With PW91, we obtain for PbFe₂TiO₆ (R3, no. 146) (remark: doubtful) a mean electron mass of 4.45 electron masses.
Experiment gives CsCl (Fm-3m) at ambient pressure a volume of 43.24 Å³/atom (diffraction). With DFT-PBE, we obtain for rock-salt cesium chloride (Fm3̄m, no. 225) (under 3 GPa pressure) a volume of 38.2 Å³ per atom.
Calculations on Mn₅SbCo₂O₁₂ (C2/m, no. 12) with PBE+U yield an energy of formation of -1.72 eV per atom.
With DFT-r2SCAN, we obtain for WTaGe₂Si₂ (P4mm, no. 99) an energy of formation of -0.15 eV per atom.
With rev-vdW-DF2, we obtain for GeBi₂Sb₂S₇ (P3̄m1, no. 164) a volume of 24.3 Å³ per atom.
Calculations on Al₅InAsSb₅ (Cm, no. 8) with DFT-r2SCAN yield a density of 4.426 g/cm³, a mean distance to the nearest neighbour of 2.621 Å, a lattice constant a of 18.96 Å, a lattice constant b of 4.353 Å, a lattice constant c of 8.720 Å and a β of the conventional cell of 103.3 °.
Calculations on CuAu-I ordered InGaAs₂ with DFT-PBEsol yield a volume of 25.4 Å³ per atom.
Calculations on Ti₂Mo₂Ge₃Si₅ (Amm2, no. 38) with MACE-MPA-0 (machine-learned potential) (remark: without LO-TO splitting) yield a top optical phonon of 367 cm⁻¹.